First-principles data

Q: What does r2SCAN give for cubic Al2Rh in Fd-3m?
A: The bulk modulus is 142 GPa.

Task: estimate the r2SCAN result for tetragonal ordered ZnSe0.75S0.25 in I-42m.
Answer: bulk modulus 68 GPa

Q: What does r2SCAN give for Ag4TeS5 in I4/m?
A: The net moment is 0.0 μB/atom.

Q: What does r2SCAN give for tetragonal Ga3K2 in I4/mmm?
A: The energy of formation is -0.2 eV/atom.

Task: estimate the r²SCAN+rVV10 result for orthorhombic Li4B2O5 in Pca2_1.
Answer: net moment 0.0 μB/atom

Task: estimate the r²SCAN+rVV10 result for Cd3Te2Se in Cc.
Answer: energy of formation -0.6 eV/atom

Task: estimate the r²SCAN+rVV10 result for a (110)-oriented wurtzite-stannite CdLi2GeS4 surface.
Answer: surface energy 0.5 J/m2

Task: estimate the a fit to the RPA's screening (on r²SCAN's bands) result for spinel In2ZnO4 in Fd-3m.
Answer: inverse range of the screening 1.39 Å⁻¹

Q: What does r2SCAN give for the (21-30) surface of wurtzite CdS in P63mc?
A: The surface energy is 0.4 J/m2.

Q: What does r²SCAN+U give for monoclinic Nb2Ti3Ni3Li4O16 in Cm?
A: The energy of formation is -2.6 eV/atom.

Task: estimate the HSE06 result for ScVO3 in R-3 (remark: the magnetic order is undecided).
Answer: largest atomic moment 1.55 μB, magnetisation 0.00 T and lead of parallel spins over the best other order -1 meV per magnetic atom

Task: estimate the r²SCAN+U result for orthorhombic MnNaO2 in Pmmn.
Answer: density 4.23 g/cm³ and energy above competing phases -65 meV/atom
As measured, it has a density of 4.2 g/cm³ (β).

Task: estimate the PBEsol+DMFT at 600 K with a fixed double counting, paramagnetic result for orthorhombic GaZn2Ni3Ti3 in Amm2.
Answer: paramagnet's gap by DMFT 0.0 eV, mass enhancement by DMFT 1.21, electronic heat capacity coefficient γ by DMFT, per formula unit 14.8 mJ/(mol K²), largest instantaneous local moment along one axis by DMFT 1.66 μB and paramagnet's largest lasting local moment along one axis by DMFT 0.19 μB

Q: What does r²SCAN+rVV10 give for monoclinic CuLa2S4 in P2_1/c?
A: The energy of formation is -1.9 eV/atom.

Task: estimate the r²SCAN+DMFT at 600 K, paramagnetic result for La3Ir3O11 in Pn-3 (double counting: following, kelvin: 600).
Answer: paramagnet's gap by DMFT 0.0 eV
In experiments on La3Ir3O11 (Pn-3), the band gap is 0.06 eV (onset of infrared optical conductivity below about 50 K).

Task: estimate the r2SCAN result for rhombohedral Al3MnTa2 in R-3m.
Answer: bulk modulus 161 GPa

Q: What does r2SCAN give for tetragonal ZnRu5Si4 in P4/mmm?
A: The bulk modulus is 246 GPa.

Task: estimate the r²SCAN+rVV10 result for Mn(C4H4N8)(OH)2·4H2O in P-1.
Answer: volume 9 Å³/atom
Experiment gives it a volume of 9.39 Å³/atom (293 K, diffraction).

Task: estimate the r²SCAN+DMFT at 600 K with a fixed double counting result for orthorhombic Mn2ReB in Cmcm.
Answer: magnetic ions' share of the states at the poorer edge of the gap by DMFT, taken as 0 if there is no gap or a wide band sets it 0.00 %

Task: estimate the r2SCAN result for half-Heusler PdScSb.
Answer: largest coupling of a shear thickness vibration 0.2 %, largest transverse coefficient e31,f of a clamped film 0.16 C/m² and largest harvesting figure e31,f²/ε 0.1 GPa

Task: estimate the r²SCAN+U result for orthorhombic CrMnCsF6 in Imma.
Answer: energy of formation -3.1 eV/atom

Q: What does r2SCAN give for hexagonal Rh6CaSi3As in P-6m2?
A: The density is 8.39 g/cm³, the energy above competing phases is 56 meV/atom, the cohesive energy is 5.54 eV/atom and the states at Fermi level is 0.33 per eV per atom.

Task: estimate the r2SCAN result for tetragonal MgThC in P4/nmm.
Answer: shear modulus 58 GPa and Young's modulus 141 GPa

Task: estimate the r2SCAN result for monoclinic InAu3Li in Cm.
Answer: net moment 0.0 μB/atom

Task: estimate the r2SCAN result for the (001) surface of LiFeP in P4/nmm.
Answer: surface energy 0.4 J/m2

Task: estimate the r²SCAN+U result for orthorhombic VCa2O3 in Immm.
Answer: calculated least direct gap 0.91 eV

Task: estimate the r2SCAN result for a (11-2)-oriented monoclinic Rh7Tb3Si4 surface in C2/m.
Answer: surface energy 1.8 J/m2

Task: estimate the HSE06 result for rhombohedral S in R-3.
Answer: calculated least direct gap 3.05 eV

Task: estimate the r2SCAN result for rhombohedral Ba2Rb2O3 in R-3m.
Answer: density 4.78 g/cm³, energy above competing phases 32 meV/atom and cohesive energy 4.01 eV/atom

Task: estimate the r²SCANh result for antifluorite Rb2O.
Answer: energy of formation -1.0 eV/atom
Experiment gives it a formation enthalpy of -339 kJ/mol, or -1.17 eV/atom (298 K).

Task: estimate the r2SCAN result for a (110)-oriented tetragonal Pd6FeTa surface in P4/mmm.
Answer: surface energy 2.1 J/m2

Q: What does HSE06 give for monoclinic Mn2MoP12 in C2/c?
A: The energy of formation is -0.2 eV/atom.